DFT results

Task: estimate the sX-LDA result for Cs2BaSn2Te4 (space group C2/m).
Answer: calculated widest gap near the Fermi level 0.867 eV and calculated gap between filled and empty levels 0.867 eV

Q: What does DFT-HSE06 give for W3MoSe2Te6 (space group P-6m2, #187)?
A: The calculated widest gap near the Fermi level is 0.708 eV and the calculated gap between filled and empty levels is 0.708 eV.

Task: estimate the GW (G0W0 from r2SCAN) result for Rb2LiInF6 (rubidium lithium indium fluoride) (space group Fm-3m, #225).
Answer: calculated widest gap near the Fermi level 9.627 eV and calculated gap between filled and empty levels 9.627 eV

Task: estimate the DFT-HSE06 result for Sr3Hf3HO8 (space group P1) (close pair) (remark: doubtful: the cells may differ in a second way, such as a distortion that only some of them made, so their differences needn't come from the stated change).
Answer: calculated widest gap near the Fermi level 4.057 eV and calculated gap between filled and empty levels 0.851 eV

Task: estimate the HSE06+D3(BJ) result for a sodium atom occupying a nickel lattice site (Na(Ni)) in O1-nickel dioxide (sublattice concentration 1/9).
Answer: calculated widest gap near the Fermi level 0.690 eV, calculated gap between filled and empty levels 0.690 eV, net spin moment of the cell 3 μB and largest spin moment on one atom 0.473 μB

Q: What does AM05 give for a sulfur atom occupying an oxygen lattice site (S(O)) (site 1 of 2) in LuH2O2Cl (space group Pnma, #62) (sublattice concentration 1/16)?
A: The calculated widest gap near the Fermi level is 4.119 eV and the calculated gap between filled and empty levels is 4.119 eV.

Q: What does DD-RSH-CAM give for H substituting for O (site 2 of 4) in Ba4Ti3O10 (space group Fmm2) (1 in 20) (remark: doubtful)?
A: The calculated widest gap near the Fermi level is 3.237 eV, the net spin moment of the cell is 0.500 μB and the largest spin moment on one atom is 0.108 μB.

Task: estimate the DFT-HSE06 result for an antimony atom occupying a niobium lattice site (Sb(Nb)) in BaNbO3 (barium niobium oxide) (space group P63/mmc, #194) (sublattice concentration 1/8).
Answer: calculated widest gap near the Fermi level 1.047 eV and calculated gap between filled and empty levels 0.979 eV

Task: estimate the LAK result for Au substituting for Zn in zinc-blende ZnS (space group F-43m) (12.5% Au).
Answer: calculated widest gap near the Fermi level 2.085 eV and calculated gap between filled and empty levels 0.000 eV
Experiment gives undoped ZnS (zinc blende, F-43m) a band gap of 3.7 eV.

Task: estimate the DD-r2SCANH result for Bi2Se3O10 (space group C2/c, #15).
Answer: calculated widest gap near the Fermi level 6.241 eV and calculated gap between filled and empty levels 6.241 eV

Q: What does DFT (LDA) give for a neutral O vacancy (3-fold site) in CdSnWO6 (space group P42nm) (36-atom cell)?
A: The calculated widest gap near the Fermi level is 1.028 eV and the calculated gap between filled and empty levels is 1.028 eV.

Task: estimate the PBEsol+U result for Ni2GeO4 (space group Fd-3m).
Answer: calculated widest gap near the Fermi level 2.047 eV and calculated gap between filled and empty levels 2.047 eV

Task: estimate the DD-PBE0 result for a cadmium atom occupying a magnesium lattice site (Cd(Mg)) in MgHg2Zn2Se5 (magnesium mercury zinc selenide) (space group I-4m2, #119) (sublattice concentration 1/5).
Answer: calculated widest gap near the Fermi level 1.208 eV and calculated gap between filled and empty levels 1.208 eV

Q: What does DFT-PBEsol give for a neutral S-on-Ag antisite in RbAgZnS2 (space group Cmme) (40-atom cell)?
A: The calculated widest gap near the Fermi level is 1.843 eV and the calculated gap between filled and empty levels is 0.000 eV.
Experimentally, undoped RbAgZnS2 (alloy, I4/mmm) has a band gap of 2.05 eV (UV-vis diffuse reflectance).

Task: estimate the DFT-r2SCAN result for vacancy-ordered double perovskite Rb2ZrCl6 (space group Fm-3m).
Answer: calculated widest gap near the Fermi level 4.013 eV and calculated gap between filled and empty levels 4.013 eV

Q: What does DFT-HSE06 give for Sr2FeAuO6 (strontium iron gold oxide) (space group R-3, #148) (remark: not the ground state)?
A: The calculated widest gap near the Fermi level is 1.292 eV, the calculated gap between filled and empty levels is 1.292 eV and the largest spin moment on one atom is 4.112 μB.

Task: estimate the DFT-r2SCAN result for a neutral vacant tellurium site (Va(Te)) (site 4 of 6) in MgCd2Zn3Te6 (magnesium cadmium zinc telluride) (space group Pmm2, #25) (supercell size: 24 atoms).
Answer: calculated widest gap near the Fermi level 1.496 eV and calculated gap between filled and empty levels 1.496 eV

Task: estimate the DFT-HSE06 result for Mo substituting for V in Sc3VO7 (space group C2221) (1 in 4).
Answer: calculated widest gap near the Fermi level 1.391 eV, calculated gap between filled and empty levels 1.352 eV, net spin moment of the cell 1 μB and largest spin moment on one atom 0.724 μB

Q: What does DFT-PBEsol give for a rhodium atom occupying a silicon lattice site (Rh(Si)) in β-yttrium disilicate (sublattice concentration 1/6) (remark: doubtful)?
A: The calculated widest gap near the Fermi level is 1.056 eV.

Task: estimate the EV93 result for a neutral vacant sulfur site (Va(S)) (site 2 of 6) in Mg3Pb5S8 (magnesium lead sulfide) (space group Amm2, #38) (supercell size: 32 atoms).
Answer: calculated widest gap near the Fermi level 0.861 eV and calculated gap between filled and empty levels 0.861 eV

Task: estimate the BEEF-vdW result for a gallium atom occupying a tantalum lattice site (Ga(Ta)) in ferroelectric lithium tantalate (Ga doping level: 12.5%).
Answer: calculated widest gap near the Fermi level 3.223 eV and calculated gap between filled and empty levels 0.368 eV
Measurements on undoped LiTaO3 (R3c) find a band gap of 4.6 eV.

Task: estimate the DFT-HSE06 result for a lead atom occupying a germanium lattice site (Pb(Ge)) in tetragonal germanium dioxide (Pb doping level: 25%).
Answer: calculated widest gap near the Fermi level 2.489 eV and calculated gap between filled and empty levels 2.489 eV
Experiment gives undoped GeO2 (rutile, P42/mnm) a band gap of 4.68 eV (10 K, optical absorption).

Task: estimate the DD-r2SCANH result for a neutral mercury interstitial (Hg(i)) in BaHgSnS4 (barium mercury tin sulfide) (space group Ama2, #40) (supercell size: 28 atoms) (remark: doubtful: the cells may differ in a second way, such as a distortion that only some of them made, so their differences needn't come from the stated change).
Answer: calculated widest gap near the Fermi level 2.919 eV and calculated gap between filled and empty levels 2.919 eV
As measured, undoped BaHgSnS4 (Ama2) has a band gap of 2.77 eV (powder).

Task: estimate the CAM-B3LYP result for Y substituting for Mg in MgMoN2 (space group P63/mmc) (1 in 8) (remark: doubtful).
Answer: calculated widest gap near the Fermi level 1.343 eV, net spin moment of the cell 0.500 μB and largest spin moment on one atom 0.119 μB

Task: estimate the DFT (LDA) result for a neutral zinc-on-magnesium antisite defect (Zn(Mg)) in MgZn5S5Se (space group P3m1, #156) (supercell size: 48 atoms).
Answer: calculated widest gap near the Fermi level 1.303 eV and calculated gap between filled and empty levels 1.303 eV

Q: What does DFT-HSE06 give for a vanadium atom occupying a titanium lattice site in Hf2ZrTiO8 (hafnium zirconium titanium oxide) (space group P-42m, #111) (sublattice concentration 1/4)?
A: The calculated widest gap near the Fermi level is 2.766 eV, the calculated gap between filled and empty levels is 2.766 eV, the net spin moment of the cell is 1 μB and the largest spin moment on one atom is 0.828 μB.

Q: What does v2-sregTM give for a sulfur atom occupying an oxygen lattice site (S(O)) (site 3 of 4) in MgSnGe2O7 (space group C2, #5) (S doping level: 4.76%)?
A: The calculated widest gap near the Fermi level is 2.205 eV and the calculated gap between filled and empty levels is 2.205 eV.

Q: What does DFT-HSE06 give for a neutral vacant aluminum site (Va(Al)) in johachidolite CaAlB3O7 (supercell size: 48 atoms)?
A: The calculated widest gap near the Fermi level is 4.520 eV, the calculated gap between filled and empty levels is 0.000 eV, the net spin moment of the cell is 3 μB and the largest spin moment on one atom is 0.616 μB.

Q: What does rev-vdW-DF2 give for Cl substituting for S (site 1 of 3) in Hf2S3Se (space group P3m1) (1 in 12) (remark: doubtful)?
A: The calculated widest gap near the Fermi level is 0.265 eV.

Q: What does DFT-HSE06 give for Ag2HgGeTe4 (space group I-4)?
A: The calculated widest gap near the Fermi level is 0.567 eV and the calculated gap between filled and empty levels is 0.567 eV.

Q: What does DD-PBE0 give for CdP2 (space group Pna21)?
A: The calculated widest gap near the Fermi level is 2.017 eV and the calculated gap between filled and empty levels is 2.017 eV.
In experiments on CdP2 (P43212), the band gap is 2.06 eV (single crystal, 300 K).

Q: What does RS-DDH give for a tellurium atom occupying a sulfur lattice site (Te(S)) (next to 2 Cd and 2 Hg) in Cd2HgZnS4 (cadmium mercury zinc sulfide) (space group P-4m2, #115) (sublattice concentration 1/16)?
A: The calculated widest gap near the Fermi level is 1.290 eV and the calculated gap between filled and empty levels is 1.290 eV.